V2LiO4 (#11), uniaxial ε_[001] = -4.5%, ε_⊥ = 0
functional: PBE+rVV10L
calculated electronic band gap: 0.00 eV

AlIr (#221), cell parameters taken from NiAl
functional: PBE
c44: 202.0 GPa
Poisson's ratio (Hill): 0.327
v_L (polycrystal): 6.312 km/s
polycrystalline transverse sound velocity: 3.201 km/s
Θ_D (elastic): 464.8 K

Zr2CS MAX phase, at p = 7.5 GPa
functional: PBEsol
density of electronic states g(E) within roughly 0.2 eV on either side of the Fermi level: 0.185 states/eV per atom

InS (C2/m), -1% biaxial strain in the (001) plane
functional: r2SCAN0
calculated minimum direct band gap: 3.156 eV
experiment: unstrained InS (β, orthorhombic): smallest direct gap 2.58 eV

AgNi (#123)
functional: EAM (force field)
average volume per atom: 14.5 A^3/atom

VSrSb2 (#139), (110) in-plane biaxial strain of -0.5%
functional: MACE-MPA-0 (machine-learned potential)
ΔE vs. the undeformed cell: 0.386 meV atom⁻¹
average in-plane stress (tensile positive): -0.453 GPa

ordered BaZr0.5Ti0.5O3 (#123), [001] axis strained uniaxially by -1.6%
functional: PBE
calculated minimum direct band gap: 2.358 eV

InBN2 (R-3m)
functional: HSE06@PBE
calculated electronic band gap: 1.27 eV

Ag2KPS4 (#121), (100) in-plane biaxial strain of +3%, no out-of-plane cell relaxation
functional: PBEsol
conduction-band effective mass: 0.23 m_0

CsCl-type FeCo, [110] axis strained uniaxially by -2%
functional: CHGNet 0.3.0 (machine-learned potential)
remark: without LO-TO splitting
top zone-centre optical mode: 194 cm-1

Sc7YN8 (Cmmm)
functional: PET-OMAD-S (machine-learned potential)
remark: without LO-TO splitting
top zone-centre optical mode: 663 cm-1

TiNbSr2O6 (#123), at p = 2 GPa
functional: PBEsol
average volume per atom: 12.3 A^3/atom

open-framework Si (Si24) (#63)
functional: r2SCAN
average volume per atom: 21.6 A^3/atom
experiment: Si (Fd-3m): volume 20.02 Å³/atom (298 K, diffraction)

WMoTe4 (P-6m2), +3% biaxial strain in the (0001) plane
functional: rev-vdW-DF2
remark: without LO-TO splitting
top zone-centre optical mode: 276 cm-1

orthorhombic CaCl2 (Pnnm)
functional: PBEsol+D3(BJ)
conduction-band effective mass: 0.88 m_0

NiO (R-3m), +1.2% uniaxial strain along [0001]
functional: PBEsol
total magnetic moment per atom: 0.00 Bohr magnetons per atom

Ti2W2CoCu3 (I4mm)
functional: EAM (force field)
remark: doubtful: it relaxed to a cell whose proportions differ from the given one's by over 8%
average volume per atom: 14.4 A^3/atom

TiVP2 (Imm2), +2.4% biaxial strain in the (010) plane
functional: PBEsol
remark: doubtful: the smearing may have much effect on the result
density of electronic states g(E) within roughly 0.2 eV on either side of the Fermi level: 0.968 states/eV per atom
mean Fermi velocity ⟨v_F⟩: 1.757 10⁵ m/s
highest spin magnetic moment among all atomic sites: 0.000 Bohr magnetons

ordered In0.5Ga0.5N (#122)
functional: r2SCAN
calculated electronic band gap: 0.65 eV
experiment: In0.5Ga0.5N (alloy, wurtzite, P63mc): band gap 1.75 eV (film, 295 K, optical absorption)

perovskite-type YRh3B (Pm-3m)
functional: r2SCAN
average volume per atom: 14.6 A^3/atom
experiment: volume 14.44 Å³/atom (diffraction)

ScInBi2O6 (R3)
functional: LDA
calculated minimum direct band gap: 3.067 eV

monoclinic Cd3TeO6, (010) in-plane biaxial strain of +1.5%
functional: PBEsol
average volume per atom: 12.8 A^3/atom

W3Nb2 (#69), (001) in-plane biaxial strain of +1.5%
functional: PET-MAD-S 1.6 (machine-learned potential)
ΔE vs. the undeformed cell: 7.133 meV atom⁻¹
average in-plane stress (tensile positive): 4.429 GPa

RuO2 (I41/amd)
functional: MACE-MPA-0 (machine-learned potential)
average volume per atom: 12.5 A^3/atom
experiment: RuO2 (P42/mnm): volume 10.45 Å³/atom (diffraction)

orthorhombic RuTe2, [100] axis strained uniaxially by +1.2%
functional: PBE
wavenumber of the lowest-lying optical phonon at the Brillouin zone centre (negative if imaginary): 98.80 cm-1

GaInBP3 (#8)
functional: MACE-MPA-0 (machine-learned potential)
bulk modulus B_0: 76 GPa

Sn3Cd3SSe5 (#156)
functional: LAK
directionally averaged hole effective mass (harmonic mean): 0.983 m_0

PbSi5N8 (#6)
functional: GFN1-xTB (tight binding)
Θ_D (elastic): 542.5 K

Al2PBr (#160)
functional: HSE06@PBE
calculated minimum direct band gap: 1.307 eV

Ag5LaBa2Se6 (#12)
functional: MACE-MPA-0 (machine-learned potential)
wavenumber of the lowest-lying optical phonon at the Brillouin zone centre (negative if imaginary): 27.06 cm-1

ordered Sn0.25Si0.25Ge0.5 (#156), uniaxial ε_[11-20] = +2.4%, ε_⊥ = 0
functional: PBE
avg. NN distance r_NN: 2.521 Å
shortest Ge–neighbor distance in the first coordination shell: 2.427 Å
largest Ge–ligand distance in the first coordination shell: 2.694 Å

MoTiSe4 (#164)
functional: GFN1-xTB (tight binding)
remark: doubtful: it relaxed to a cell whose proportions differ from the given one's by over 8%
density of electronic states g(E) within roughly 0.4 eV on either side of the Fermi level: 0.580 states/eV per atom